Calculated properties

We ran CHGNet 0.3.0 (machine-learned potential) on Al2PAs in P3m1 (+2% biaxial strain in the (0001) plane) and found that its volume is 22.3 Å³ per atom.

When Sc3B5N8 in Pmm2 is calculated with rev-vdW-DF2, the volume is 9.9 Å³ per atom.

We ran MACE-MPA-0 (machine-learned potential) on ScY2AlO6 in Cm and found that its volume is 14.2 Å³ per atom.

When ordered Ti0.75Zr0.25O2 in Pm is calculated with DFT-r2SCAN, the volume is 17.6 Å³ per atom.

When rock-salt rubidium bromide in Fm-3m (at 4 GPa) is calculated with PBE+SOC, the volume is 35.2 Å³ per atom. In the lab, RbBr (Fm-3m) at ambient pressure shows a volume of 40.65 Å³/atom (diffraction).

We ran DFT-PBE on AlTaO4 (aluminum orthotantalate) in Cmc2_1 and found that its volume is 12.2 Å³ per atom. In the lab, AlTaO4 (C2/m) shows a volume of 11.73 Å³/atom (diffraction).

We ran MACE-MPA-0 (machine-learned potential) on Sr2PtSeO6 in I4/m and found that its volume is 13.2 Å³ per atom.

We ran DFT-r2SCAN on Sn2C3Si3 in Cm and found that its volume is 15.3 Å³ per atom.

When Cs4CdPb3Br12 in Im-3m is calculated with DFT-PBEsol, the volume is 38.5 Å³ per atom.

We ran PET-OMAD-S (machine-learned potential) on lautite (CuAsS) (-0.5% (010) biaxial strain) and found that its volume is 18.8 Å³ per atom. Experimentally, unstrained CuAsS (Pnma) has a volume of 19.35 Å³/atom (298 K, diffraction).

We ran PBE+D3(BJ) on TaSnSe4 in P-3m1 and found that its volume is 23.3 Å³ per atom.

We ran DFT-PBEsol on Ba2ZrNbO6 in P4/mmm and found that its volume is 14.2 Å³ per atom.

When WSSe in P-6m2 (ordered P-6m2 structure with 30% unlike-atom pairs) is calculated with PBE+D3(BJ), the volume is 18.6 Å³ per atom.

We ran PET-OMat-S (machine-learned potential) on MnCo2Pd in P4mm and found that its volume is 12.8 Å³ per atom.

We ran DFT-PBE on InS (indium(II) sulfide) in Pm-3m and found that its volume is 21.3 Å³ per atom. In the lab, InS (Pnnm) shows a volume of 23.29 Å³/atom (diffraction).

We ran DFT-PBE on HoCo4Sn12 in Im-3 and found that its volume is 23.1 Å³ per atom.

When InScZnO4 in R3m (uniaxial [1-100] strain of -3%) is calculated with MACE-MPA-0+D3(BJ) (machine-learned potential), the volume is 12.7 Å³ per atom.

We ran Stillinger-Weber (force field) on Hg3ZnSSe3 in R3m and found that its volume is 26.0 Å³ per atom.

We ran PET-MAD-S 1.6 (machine-learned potential) on In8P3As2Sb3 in P3m1 and found that its volume is 29.7 Å³ per atom.

When PSe in P-3m1 is calculated with DFT (LDA), the volume is 19.0 Å³ per atom.

When Hf4ZrC4O in R3m (uniaxial [1-100] strain of -0.8%) is calculated with DFT-PBE, the volume is 12.5 Å³ per atom.

When ordered Ge0.75Si0.25 in Cm is calculated with PET-MAD-S 1.6 (machine-learned potential), the volume is 22.1 Å³ per atom.

We ran PET-MAD-S 1.6 (machine-learned potential) on HfZrTaN3 in P3m1 (at 10 GPa) and found that its volume is 11.1 Å³ per atom.

When Dy2O2Te (dysprosium oxide telluride) in I4/mmm is calculated with DFT-PBE (remark: doubtful: the run may have ended in a false, metastable or unconverged electronic or spin state), the volume is 19.8 Å³ per atom. Experiment gives it a volume of 19.09 Å³/atom (diffraction).

We ran PBE+D3(BJ) on V2WMoS8 in P-6m2 and found that its volume is 16.9 Å³ per atom.

We ran DFT-PBEsol on cubic barium zirconium oxide and found that its volume is 14.7 Å³ per atom. In the lab, it shows a volume of 14.73 Å³/atom (diffraction).

When GdYbAl2O6 in P-3m1 (at 10 GPa) is calculated with DFT-PBEsol, the volume is 11.1 Å³ per atom.

We ran DFT-r2SCAN on InAs in Pa-3 and found that its volume is 26.1 Å³ per atom. When InAs (F-43m) is measured, the volume is 27.79 Å³/atom (diffraction).

When zinc-blende iron mononitride (at 12 GPa) is calculated with DFT-r2SCAN (remark: doubtful), the volume is 9.0 Å³ per atom. Experiment gives FeN (F-43m) at ambient pressure a volume of 9.99 Å³/atom (diffraction).

We ran GFN1-xTB (tight binding) on ordered InP0.75Sb0.25 in Amm2 (uniaxial [010] strain of +1.2%) and found that its volume is 28.3 Å³ per atom.

We ran PET-MAD-S 1.6 (machine-learned potential) on RhCuAl2 in P4mm (-2% (001) biaxial strain) and found that its volume is 13.3 Å³ per atom.

We ran DFT-PBE on TiCrC2 in R-3m and found that its volume is 9.2 Å³ per atom.